LaGaOS2 (space group Pbcm) by HSE06 => theoretical bandgap energy 3.0 eV; vs lab value: band gap 3.0 eV (diffuse reflectance)
MgAl10O16 (space group Cm) by r2SCAN => r2SCAN-calculated ε_inf 2.97
TlScS2 (space group P63/mmc), start: r²SCAN by G₀W₀@r2SCAN => smallest direct quasiparticle gap from G0W0 on top of r2SCAN 3.10 eV, r2SCAN-based G0W0 direct–fundamental gap difference 1.30 eV
YMoN3 (space group Pna21) by DD-r2SCANH with spin-orbit coupling => theoretical bandgap energy 2.0 eV
Fe4Ir (space group I4/m) by time-dependent r2SCAN => main EELS peak energy (TDDFT) 26.1 eV
Zr3Co3In (space group Cmcm) by linear response in PBEsol => EPC constant λ 0.48
NiTa2O6 (space group P42/mnm) by r2SCAN => D_calc 8.45 g/cm³, energy relative to the most stable decomposition products -32 meV atom⁻¹, cohesive energy per atom 6.87 eV/atom
Sr4Te3 (space group R-3m) by r2SCAN => D_calc 4.20 g/cm³, energy relative to the most stable decomposition products 53 meV atom⁻¹, density of states at the Fermi level 0.18 per eV per atom
YPd2Si2 (space group I4/mmm) by r2SCAN => theoretical bandgap energy 0.0 eV; vs lab value: band gap 0 eV (a metal, no gap)
NaRh2O4 (space group Pnma) by r2SCAN (remark: the magnetic order is undecided) => net spin moment 0.1 Bohr magnetons per atom
In2AlP3 (space group I-4m2) by strained cells' levels (r2SCAN, without spin-orbit coupling) => deformation potential constant E1 for electrons 5.1 eV
CuIn5Te8 (space group C2), (101) surface by r2SCAN+rVV10 => E_surf 0.5 J/m^2
AgCd2InS4 (110) surface (space group I-42m) by r2SCAN+rVV10 => E_surf 0.6 J/m^2
MgIn2O4 (space group Imma) by Boltzmann equation in r2SCAN => fractional contribution of intermode tunnelling to κph at T = 300 K from the phonon Boltzmann equation in r2SCAN 1.48 %, ratio of maximum to minimum directional lattice thermal conductivity at 300 K from the Boltzmann transport equation with the r2SCAN functional 1.19, minimum over directions of the r2SCAN lattice thermal conductivity (LTC) at 300 K 18.1 W/m·K, r2SCAN BTE mode-averaged phonon linewidth normalized by frequency at 300 K 1.26 %, Tr(κL)/3 at 300 K from DFT (r2SCAN) and the Boltzmann transport equation 19.65 W/m·K
La6Ge3N2 (space group I4/mmm) by Boltzmann equation in r2SCAN (remark: without scattering by electrons; metallic, and in good metals electrons carry most of the heat; the lattice part leaves out scattering by electrons, so may be too high) => maximum-to-minimum directional phonon thermal conductivity ratio at 300 K from the r²SCAN functional 1.55, minimum over directions of the r2SCAN lattice thermal conductivity (LTC) at 300 K 1.15 W/m·K, Tr(κL)/3 at 300 K from DFT (r2SCAN) and the Boltzmann transport equation 1.57 W/m·K
K2BaSnTe4 (space group I-42m) by r2SCAN+rVV10 => bulk modulus K 20 GPa
CuPN2 (space group I-42d), (213) surface by r2SCAN (remark: may be polar) => E_surf 1.6 J/m^2
As2Se2S (space group C2/m) by r2SCAN with independent particles and HSE06's gap, where absorption reaches 1 per μm (remark: by direct transitions alone, 0.11 eV above the indirect gap) => optical absorption edge taken at α = 1 μm⁻¹ 1.22 eV
TaWB (space group P4/mbm) by r2SCAN => D_calc 16.10 g/cm³, energy relative to the most stable decomposition products 133 meV atom⁻¹, cohesive energy per atom 7.85 eV/atom, density of states at the Fermi level 0.31 per eV per atom
CuBe2AlTe4 (space group I-42m) by Boltzmann equation in r2SCAN+rVV10 => fractional contribution of intermode tunnelling to κph at T = 300 K from the phonon Boltzmann equation in r2SCAN 0.33 %, ratio of maximum to minimum directional lattice thermal conductivity at 300 K from the Boltzmann transport equation with the r2SCAN functional 1.12, lowest principal lattice thermal conductivity at 300 K from the phonon Boltzmann equation with r2SCAN force constants 17.51 W/m·K, r2SCAN BTE mode-averaged phonon linewidth normalized by frequency at 300 K 0.73 %, Tr(κL)/3 at 300 K from DFT (r2SCAN) and the Boltzmann transport equation 18.89 W/m·K
MgHfO3 (space group R-3) by r2SCAN+rVV10 => D_calc 7.33 g/cm³, energy relative to the most stable decomposition products 65 meV atom⁻¹, cohesive energy per atom 6.87 eV/atom
CaGa4O7 (space group C2/c) by Boltzmann equation in the hybrid HSE06 => relative weight of the Wigner coherence term in κ_lat at 300 K (BTE with the HSE06 hybrid functional) 5.40 %, anisotropy factor κ_lat(max)/κ_lat(min) at T = 300 K from the BTE with the HSE06 hybrid functional 1.54, lattice thermal conductivity along the least conductive direction at 300 K (BTE, HSE06) 7.12 W/m·K, mean relative phonon linewidth at 300 K (BTE, HSE06) 1.19 %, orientation-averaged phonon thermal conductivity at 300 K calculated with the HSE06 hybrid functional 8.44 W/m·K
CaNb2O6 (space group Pbcn) by Boltzmann equation in the hybrid HSE06 => relative weight of the Wigner coherence term in κ_lat at 300 K (BTE with the HSE06 hybrid functional) 15.31 %, anisotropy factor κ_lat(max)/κ_lat(min) at T = 300 K from the BTE with the HSE06 hybrid functional 1.95, lattice thermal conductivity along the least conductive direction at 300 K (BTE, HSE06) 2.86 W/m·K, mean relative phonon linewidth at 300 K (HSE06) 2.1 %, orientation-averaged phonon thermal conductivity at 300 K calculated with the HSE06 hybrid functional 3.79 W/m·K
Mg6Pt (space group Cmcm) by r2SCAN => average volume per atom 20 Å³ per atom
SmAgO2 (space group R-3m) by HSE06 (remark: 4f levels left out) => theoretical smallest direct band-gap energy Eg,dir 4.25 eV, theoretical band gap in the presence of spin-orbit coupling 3.84 eV
Na2SiO3 (space group Cmc21) by HSEsol => average volume per atom 13 Å³ per atom; vs lab value: volume 12.58 Å³/atom (diffraction)
La2Zr2O7 (space group Fd-3m) by r2SCAN => modulus of rigidity 89 GPa, Young modulus 228 GPa; vs lab value: shear modulus 94.2 GPa (pyrochlore, ceramic, 298 K, fully dense value, ultrasonic pulse-echo), Young's modulus 236.2 GPa (polycrystal, 95.5% dense, pulse-echo)
Cd2BeTe3 (space group Cmc21) by r2SCAN => net spin moment 0.0 Bohr magnetons per atom
KDySe4 (space group P4/nbm) by r2SCAN+rVV10 => average volume per atom 26 Å³ per atom
Y3GaO6 (space group Cmc21) by a fit to the RPA's screening (on r2SCAN's bands) => inverse screening length 1.43 Å⁻¹
Ba3SrTa2O9 (space group P63/m) by Boltzmann equation in r2SCAN => r2SCAN BTE mode-averaged phonon linewidth normalized by frequency at 300 K 11.17 %
GaAlO3 (space group Pna21) by r2SCAN => formation energy per atom -2.7 eV/atom